Calculated properties

Task: estimate the rev-vdW-DF2 result for MoPbSe₄ (space group P3m1, #156).
Answer: heat of formation -0.10 eV atom⁻¹

Q: What does LAK give for WSiC2 (space group P63mc) (-4.5% uniaxial strain along [0001])?
A: The electronic density of states near the Fermi level (within about 0.2 eV) is 0.427 states/eV per atom.

Q: What does DFT-r2SCAN give for W3Mo (space group R-3m) (-1% biaxial strain in the (0001) plane)?
A: The strain along the (0001) plane normal is 0.893 %.

Q: What does DFT-PBE give for TiPtSi (space group Pnma)?
A: The unit-cell edge length a is 6.373 Å, the lattice constant b is 3.816 Å, the lattice constant c is 7.397 Å, the ρ is 10.01 g/cm3, the average distance from each atom to its closest neighbor is 2.485 Å and the min. Ti–1NN distance is 2.649 Å.
As measured, TiPtSi (Pnma) has a = 6.336, b = 3.802, c = 7.337 Å (powder XRD, on the paper's own axes).

Task: estimate the MACE-MPA-0 (machine-learned potential) result for Ti₂Sc₂O₇ (space group C2/m, #12).
Answer: heat of formation -3.46 eV atom⁻¹

Task: estimate the DFT-PBE result for cubic Mg₂Si.
Answer: incompressibility 55 GPa
Experimentally, Mg2Si (Fm-3m) has a bulk modulus of 55 GPa.

Q: What does DFT (LDA) give for CuW (space group P4/mmm, #123)?
A: The mean atomic volume is 13.3 Å³/atom.

Task: estimate the SCAN result for Al3AsSb2 (space group P3m1) (+3% uniaxial strain along [11-20], other dimensions held).
Answer: theoretical smallest direct gap 0.225 eV